* tetragonal Al$_{2}$CuZr [P4/nmm, no. 129]: r2SCAN density of states within about 0.2 eV of the Fermi level 0.381 states/eV per atom
* anatase titanium dioxide, (001) in-plane biaxial strain of +2.4%: Buckingham (force field) volume 12 Å³ per atom; vs experiment: unstrained TiO2 (I41/amd): volume = 11.35 Å³/atom (298 K, diffraction)
* tetragonal BaInP [I4$_{1}$md, no. 109], at 4.5 GPa: optB86b-vdW volume 27 Å³ per atom
* S$_{4}$SnTi, 2D slab, -3% equibiaxial in-plane strain: PBE density of states within about 0.2 eV of the Fermi level 0.146 states/eV per atom, energy relative to the unstrained cell 18.50 meV/atom, mean in-plane stress, positive in tension -2.803 N/m
* MgCdNF [P3m1], at 3 GPa: HSE06 calculated band gap 0.2 eV
* chromium gallium carbide MAX phase, uniaxially strained by +3% along [1$\bar{1}$00], zero transverse strain: PBEsol mean distance to the nearest neighbour 2.124 Å, shortest distance from C to its first shell of neighbours 1.952 Å, longest distance from C to its first shell of neighbours 1.977 Å
* WC-type MoN [P-6m2], +2.4% biaxial strain in the (0001) plane, other dimensions held: LDA (remark: without LO-TO splitting) highest zone-center phonon 490 cm⁻¹
* AgAuO [Cmme]: PBEsol electron effective mass 0.42 electron masses
* rock-salt InN [Fm-3m], +0.8% biaxial strain in the (001) plane: PBEsol (remark: without LO-TO splitting) highest zone-center phonon 304 cm⁻¹; vs experiment: InN (F-43m): highest zone-centre phonon = 457 cm⁻¹ (film, Raman scattering)
* Ge2BiGaS5 [P3m1], at 1.5 GPa: rev-vdW-DF2 (remark: doubtful: the gap is so narrow that the bands may be inverted) electron effective mass 0.25 electron masses
* trigonal CdCo$_{4}$MgO$_{6}$ [P3m1, no. 156], (0001) in-plane biaxial strain of +0.75%: PBE strain normal to the (0001) plane -0.713 %
* TiS2 [P-3m1], +1.5% biaxial strain in the (0001) plane: PW91 (remark: doubtful) density of states within about 0.2 eV of the Fermi level 0.155 states/eV per atom
* orthorhombic OOsSn [Pmn2$_{1}$, no. 31], (001) in-plane biaxial strain of +2.4%: PBE calculated band gap 0.5 eV
* monoclinic GeO$_{4}$Zr [P2$_{1}$/m, no. 11], uniaxial strain ε = +2% along [010]: rigid-ion Morse (force field) (remark: doubtful: it relaxed to a cell whose proportions differ from the given one's by over 8%) energy relative to the unstrained cell 3.560 meV/atom, uniaxial stress, positive in tension 4.689 GPa
* rock-salt hafnium nitride [Fm$\bar{3}$m, no. 225]: r2SCAN density of states within about 0.2 eV of the Fermi level 0.299 states/eV per atom, mean Fermi velocity 11.09 10⁵ m/s
* trigonal AgAlCu [P3m1, no. 156]: MACE-MPA-0 (machine-learned potential) volume 15 Å³ per atom
* tetragonal O$_{6}$Sr$_{2}$TiZr [I4/m, no. 87], uniaxial strain ε = +1% along [001]: PET-MAD-S 1.6 (machine-learned potential) volume 13 Å³ per atom
* cubic MnNi$_{7}$O$_{8}$ [Fm$\bar{3}$m, no. 225]: r2SCAN largest spin moment on one atom 4.410 μB
* monoclinic selenium (Se) [C2/m, no. 12], at 4.5 GPa: PBE+D3(BJ) volume 21 Å³ per atom; vs experiment: Se (P21/c) at ambient pressure: volume = 30.28 Å³/atom (diffraction)
* Pt3Fe [Pm-3m], on the lattice of Ni3Fe: LDA magnetic moment 0.4 μB per atom; vs experiment: unstrained Pt3Fe (disordered, Fm-3m): saturation moment per atom = 1 μB (disordered by plastic deformation, 24.9 at.% Fe)
* cubic copper(I) oxide (Cu$_{2}$O) [Pn$\bar{3}$m, no. 224]: r2SCAN (remark: without LO-TO splitting) highest zone-center phonon 646 cm⁻¹; vs experiment: highest zone-centre phonon = 605 cm⁻¹ (cuprite, single crystal, infrared reflectance with Kramers-Kronig transformation)
* monoclinic Au$_{2}$CoNiSn$_{4}$ [P2/m, no. 10], (100) in-plane biaxial strain of +2%: PET-OMat-S (machine-learned potential) energy relative to the unstrained cell 7.276 meV/atom, mean in-plane stress, positive in tension 2.866 GPa
* rock-salt silver chloride, (110) in-plane biaxial strain of -1.5%: PBEsol (remark: without LO-TO splitting) highest zone-center phonon 138 cm⁻¹; vs experiment: unstrained AgCl (Fm-3m): highest zone-centre phonon = 119 cm⁻¹ (25 K, far-infrared reflection)
* hexagonal ScTi$_{6}$W [P$\bar{6}$m2, no. 187]: PBEsol formation energy 0.1 eV per atom